Computed values

Crystal & Symmetry & System & Method & Remark & Result & experiment \\
\hline
Al$_2$Ca$_2$Se$_5$ & Ima2 & - & LDA & - & mean atomic volume 23.4 Å³/atom & - \\
CaZnSe2 & R-3m & - & PBEsol & - & bulk modulus 64 GPa & - \\
Lu$_2$Ba$_3$O$_6$ & I4/mmm & same cell size and shape as Ba$_3$In$_2$O$_6$ & r²SCAN & - & average distance from each atom to its closest neighbor 2.252 Å; mean distance d$_{avg}$ of the 5 nearest atoms from the Lu site 2.130 Å & - \\
Bi$_2$Au$_2$K$_3$Cs & Pm & - & r²SCAN & - & mean atomic volume 37.9 Å³/atom & - \\
Ni$_2$As & Fm-3m & - & MACE-MPA-0 (machine-learned potential) & - & bulk modulus 153 GPa & - \\
InP & I4/m & P = 2 GPa & HSE06 & doubtful & D(E) averaged from about 0.2 eV below to about 0.2 eV above E$_F$ 0.386 states/eV per atom & - \\
CuPdLa$_2$Ge$_2$ & P-6m2 & - & HSE06 & - & mean atomic volume 22.8 Å³/atom & - \\
LiRhAl2 & Fm-3m & - & r2SCAN+rVV10 & - & mean atomic volume 13.4 Å³/atom & volume 13.35 Å³/atom (diffraction) \\
AgKO$_2$ & C2/c & ε$_{biax}$ = +0.5% in the (001) plane & AM05 & - & strain energy 0.148 meV per atom; half-trace of the in-plane stress tensor (compression negative) 0.237 GPa & - \\
YZn4Ag & F-43m & - & r²SCAN & - & D$_{calc}$ 7.424 g/cm³; average distance from each atom to its closest neighbor 2.774 Å; length of lattice vector a 7.429 Å; mean distance d$_{avg}$ of the 6 nearest atoms from the Zn site 2.627 Å & - \\
HgTeS$_2$ & C2/m & - & r2SCAN+D3(BJ) & - & ω$_{max}$(Γ) of the simulation cell 351.5 cm-1 & - \\
antifluorite Mg$_2$C & - & ε$_{biax}$ = +2.25% in the (110) plane & PBEsol & without LO-TO splitting & highest optical phonon frequency at Γ 409 cm-1 & - \\